DFT results

formula & symmetry & case & method & remark & result & experiment \\
\hline
tetragonal K$_{2}$HF & P4/mmm & biaxially strained by +1% in the (110) plane & WC & - & hole conductivity effective mass (directional harmonic mean) 1.210 m₀ & - \\
orthorhombic WRuCN & Pmm2 & in the TaWCN lattice & PBE & - & average DOS within approximately ±0.2 eV of the Fermi level 0.896 states/eV per atom; Fermi-surface average of v$_{F}$ 2.723 10⁵ m/s & - \\
trigonal SnSi$_{2}$CGe$_{2}$ & P3m1 & - & vdW-DF-C09 & - & mean atomic volume 18.3 A^3/atom & - \\
hexagonal intermetallic BaHfNi$_{4}$Al$_{6}$ & P6/mmm & ε$_{biax}$ = +2.4% in the (0001) plane, all other strains zero & PBEsol & - & average nearest-neighbour interatomic distance 2.596 angstrom; minimum first-shell distance around Al 2.471 angstrom; maximum distance from Al to its first-shell neighbors 2.699 angstrom & - \\
BiAlO3 & I4/mcm & - & revPBE & - & calculated band gap E$_{g}$ 1.59 eV & - \\
rutile GeO2 & P42/mnm & - & HSE06@PBE & - & calculated band gap E$_{g}$ 3.42 eV & band gap 4.68 eV (rutile) \\
NbSn2S6 & P-3m1 & on the lattice of VSn2S6 & PBEsol & - & average DOS within approximately ±0.2 eV of the Fermi level 0.257 states/eV per atom & - \\
Cd2ZnTe3 & I-4m2 & -1% biaxial strain in the (001) plane & Stillinger-Weber (force field) & - & mean atomic volume 31.7 A^3/atom & - \\
anatase-type ZrO$_{2}$ & I4$_{1}$/amd & - & AM05 & - & calculated minimum vertical band gap 4.052 eV & ZrO2 (monoclinic, P21/c): smallest direct gap 5.3 eV (electron energy loss spectroscopy) \\
trigonal hafnium molybdenum carbide Hf$_{5}$MoC$_{4}$ & P$\bar{3}$m1 & pressure: 4 GPa & PET-OMat-S (machine-learned potential) & - & mean atomic volume 14.4 A^3/atom & - \\
orthorhombic ordered Ge$_{0.5}$Si$_{0.5}$O$_{2}$ & Immm & - & PBE & - & calculated band gap E$_{g}$ 2.89 eV & - \\
GaAlNAs & P3m1 & -1.5% uniaxial strain along [0001] & AM05 & - & average DOS within approximately ±0.2 eV of the Fermi level 0.101 states/eV per atom & - \\
monoclinic Ti$_{2}$HfSiO$_{8}$ & Pm & -1.5% axial strain in the [010] direction & MACE-MPA-0+D3(BJ) (machine-learned potential) & - & mean atomic volume 10.2 A^3/atom & - \\
CuVO2F2 & P21/c & - & PBE+U & - & magnetization M 0.00 Bohr magnetons per atom & - \\
tetragonal indium aluminum phosphide In$_{5}$AlP$_{6}$ & P$\bar{4}$m2 & - & vdW-DF & doubtful: it includes the strain energy of another functional's geometry & formation enthalpy -0.29 eV per atom & - \\
WC-type HfS & P$\bar{6}$m2 & - & PBE & - & mean atomic volume 17.3 A^3/atom & - \\
zinc-blende Si$_{0.5}$Ge$_{0.5}$ & F$\bar{4}$3m & - & PBEsol0 & - & calculated band gap E$_{g}$ 1.71 eV & Si0.5Ge0.5 (alloy, amorphous): optical gap 1.45 eV (film, hydrogenated a-Si,Ge:H, about 50 at.% Ge, glow discharge, Tauc plot) \\
rhombohedral BiFe$_{2}$AsO$_{6}$ & R3 & non-spin-polarized & PBEsol & - & mean atomic volume 10.6 A^3/atom & - \\
trigonal strontium copper arsenide SrCu$_{2}$As$_{2}$ & P$\bar{3}$m1 & biaxially strained by +2.4% in the (0001) plane & PBEsol & - & average DOS within approximately ±0.2 eV of the Fermi level 0.698 states/eV per atom; strain energy E$_{s}$ 4.277 meV per atom; average in-plane normal stress (+ tensile, − compressive) 1.226 GPa & - \\
monoclinic lithium zinc gallium antimonide Li$_{2}$Zn$_{2}$GaSb & Pm & biaxially strained by -3.6% in the (001) plane & SevenNet-l3i5 (machine-learned potential) & - & mean atomic volume 18.1 A^3/atom & - \\
monoclinic Hf$_{2}$N$_{2}$O & C2/c & - & WC & - & calculated band gap E$_{g}$ 1.99 eV & - \\
tetragonal lutetium scandium nitride LuSc$_{4}$N$_{5}$ & I4/m & - & PET-OMat-S (machine-learned potential) & - & formation enthalpy -1.95 eV per atom & - \\
orthorhombic calcium lead oxide Ca$_{2}$PbO$_{4}$ & Pbam & - & SCAN & doubtful: it includes the strain energy of another functional's geometry & formation enthalpy -2.39 eV per atom & - \\
monoclinic hafnium tin oxide HfSnO$_{4}$ & P2$_{1}$/m & - & PBEsol & - & theoretical density 8.754 g/cc; average nearest-neighbour interatomic distance 2.053 angstrom; length of lattice vector a 5.877 angstrom; unit cell dimension b 3.446 angstrom; c-axis lattice parameter 7.228 angstrom; β (conventional cell) 110.6 degrees & - \\
tetragonal ordered MgS$_{0.4}$Se$_{0.4}$Te$_{0.2}$ & I$\bar{4}$m2 & - & optB88-vdW & - & hole conductivity effective mass (directional harmonic mean) 0.699 m₀; G$_{VRH}$ 15.49 GPa; VRH-averaged elastic modulus E 41.74 GPa; C$_{11}$ 74.36 GPa; C$_{12}$ 26.96 GPa & - \\
PtZnSeTe & P4/mmm & +1.2% uniaxial strain along [110] & PBEsol & - & mean atomic volume 20.0 A^3/atom & - \\
tetragonal P$_{2}$Se & I4$_{1}$/amd & - & PET-OMAD-S (machine-learned potential) & - & mean atomic volume 16.9 A^3/atom & - \\
sodium gallium selenide NaGaSe$_{2}$ & - & sheet & PBEsol & - & average DOS within approximately ±0.2 eV of the Fermi level 1.315 states/eV per atom & - \\
FeCo & R-3m & - & PET-OMat-S (machine-learned potential) & - & mean atomic volume 11.3 A^3/atom & FeCo (Pm-3m): volume 11.66 Å³/atom (diffraction) \\
B2 PdMn & - & biaxially strained by +0.5% in the (001) plane & SCAN & doubtful: the cells may differ in a second way, such as a distortion that only some of them made, so their differences needn't come from the stated change & maximum spin magnetic moment on a single atom 4.103 μ_B & unstrained PdMn (CuAuI type, P4/mmm): ordered moment 4.4 μB (for Mn, 298 K, neutron diffraction) \\
monoclinic platinum palladium silicide PtPdSi$_{2}$ & P2$_{1}$/m & -1.2% axial strain in the [001] direction & PBEsol & - & length of lattice vector a 5.553 angstrom; unit cell dimension b 3.587 angstrom; c-axis lattice parameter 5.896 angstrom; theoretical density 10.12 g/cc; average nearest-neighbour interatomic distance 2.424 angstrom; minimum first-shell distance around Pt 2.427 angstrom & - \\
orthorhombic indium gallium phosphide In$_{2}$GaP$_{3}$ & Imm2 & -2.4% axial strain in the [001] direction & PET-OMat-S (machine-learned potential) & - & strain energy E$_{s}$ 2.749 meV per atom; uniaxial stress (tension positive) -1.456 GPa & - \\